Calculated properties

Within MACE-MPA-0 (machine-learned potential), Ge substituting for Sb in Al2PSb (R3m) (1 in 7) is found to have an energy of substitution of 0.35 eV.
ilmenite-type LiNbO3 (R-3, #148) was studied in MACE-MPA-0 (machine-learned potential), where its mean atomic volume equals 11.7 Å³ per atom. In the lab, it shows a volume of 11.26 Å³/atom (diffraction).
The (10-10) face of MoAl5 (P6322, #182) (8.5 Å thick) was studied in r²SCAN, where its E_vac − E_F equals 4.13 eV.
The (11-20) face of Al3P2As (P3m1, #156) (5.9 Å thick) was studied in GGA-PBEsol, where its surface formation energy equals 0.97 J/m2.
A neutral vacancy on the Sb sublattice (VSb) (next to 4 In) in In2AlSb3 (P3m1, #156) (24-site supercell) was studied in LDA, where its avg. 1NN radial relaxation around the defect (+ outward, − inward) equals -0.455 Å and its maximum host-atom displacement equals 1.146 Å.
Within vdW-DF-cx, the (111) face of NiCu2 (Fm-3m, #225) (19.0 Å thick) is found to have an E_vac − E_F of 5.15 eV.
Within PET-OMat-S+D3(BJ) (machine-learned potential), the (0001) face of Te (P3121, #152) (8.0 Å thick) is found to have a surface formation energy of 0.72 J/m2.
ordered Zr0.5Ti0.5Si (P21/m, #11) was studied in GGA-PBEsol, where its unit-cell parameter a equals 5.140 Å, its b equals 3.696 Å, its c-axis lattice parameter equals 6.737 Å, its ρ equals 5.069 g/cm^3, its mean nearest-neighbour (NN) spacing equals 2.529 Å and its β angle of the conventional unit cell equals 91.25 °.
Within LDA, the (111) surface of Cs2SnI6 (Fm-3m) (13.9 Å film) (remark: doubtful: it includes the strain energy of another functional's geometry) is found to have a surface formation energy of 0.09 J/m2.
Within MS2, a neutral vacancy on the Na sublattice (VNa) in CsNaH2O2 (Pm, #6) (48-site supercell) is found to have a total magnetization of the cell of 1 μB and a largest single-site spin moment (m_max) of 0.295 μB.
Within r2SCAN+SOC, a neutral vacancy on the Zr sublattice (VZr) (next to 2 C and 4 N) in Zr2CN (P4/mmm, #123) (32-atom host supercell, chemical potentials taken from the elemental phases) (remark: doubtful: it includes the strain energy of another functional's geometry) is found to have a ΔE_f of 4.92 eV.
Within GGA-PBEsol, the (10-10) surface of Cs5RbCl6 (P-3m1) (4.2 Å film) is found to have an EA of 1.27 eV.
Within GGA-PBEsol, a neutral vacancy on the Sr sublattice (VSr) in C15 SrPt2 (supercell of 24 atoms, under platinum-rich conditions) (remark: doubtful: it includes the strain energy of another functional's geometry) is found to have a ΔE_f of 0.32 eV.
Within r²SCAN, CdHg3SeTe3 (Cm, #8) is found to have an average distance from Cd to its 4 nearest neighbors of 2.788 Å and an average distance from Hg to its 4 nearest neighbors of 2.812 Å.
BiSbSeTe2 (P1) was studied in PBE+D3(BJ), where its unit-cell parameter a equals 4.246 Å, its b equals 7.355 Å and its c-axis lattice parameter equals 10.22 Å.
Within rev-vdW-DF2, neutral W on the S site (WS) (next to 1 Mo and 2 W) in W3MoS4Se4 (Pmm2, #25) (24-site supercell) is found to have an avg. 1NN radial relaxation around the defect (+ outward, − inward) of -0.071 Å and a maximum host-atom displacement of 0.088 Å.
Within GGA-PBEsol, the (100) face of NdRh2Si2 (I4/mmm, #139) (6.0 Å thick) is found to have a mean nearest-neighbour (NN) spacing of 2.498 Å, a slab thickness between the outermost nuclei of 4.133 Å and a shortest interatomic distance d_min of 2.333 Å.
Within GGA-PBEsol, the (110) face of α-Fe (3.9 Å thick) is found to have an electronic density of states near the Fermi level (within about 0.2 eV) of 1.157 states/eV per atom, a spin polarisation near the Fermi level of -43.31 % and a largest single-site spin moment (m_max) of 2.516 μB.
The (110) face of CsCl-type CsAu (15.5 Å thick) was studied in HSE06@PBE, where its theoretical lowest direct bandgap equals 1.621 eV.
Within LAK, a neutral Bi-on-Te antisite (site 1 of 4) in SnBi4Te7 (P-3m1) (36-atom cell, from the pure elements) (remark: doubtful: it includes the strain energy of another functional's geometry) is found to have a ΔE_f of 1.44 eV.
The (110) face of NiSi2 (Fm-3m, #225) (13.5 Å thick) was studied in GGA-PBE, where its electronic density of states near the Fermi level (within about 0.2 eV) equals 0.309 states/eV per atom.
Within r²SCAN, a Ru atom occupying an In lattice site (RuIn) (site 4 of 6) in In3P2As (Cm, #8) (16.7% Ru doping) is found to have a unit-cell parameter a of 15.33 Å, a b of 4.185 Å, a c-axis lattice parameter of 9.773 Å, an average bond length at the dopant site (4 nearest neighbors) of 2.320 Å and a change in average atomic volume of -5.699 %.
Within WC, the (001) face of rutile VO2 (6.8 Å thick) is found to have an electronic density of states near the Fermi level (within about 0.2 eV) of 0.678 states/eV per atom.
Within GGA-PBEsol, a neutral vacancy on the N sublattice (VN) in cubic GaN (32-site supercell) (remark: doubtful) is found to have a total magnetization of the cell of 0.413 μB and a largest single-site spin moment (m_max) of 0.010 μB.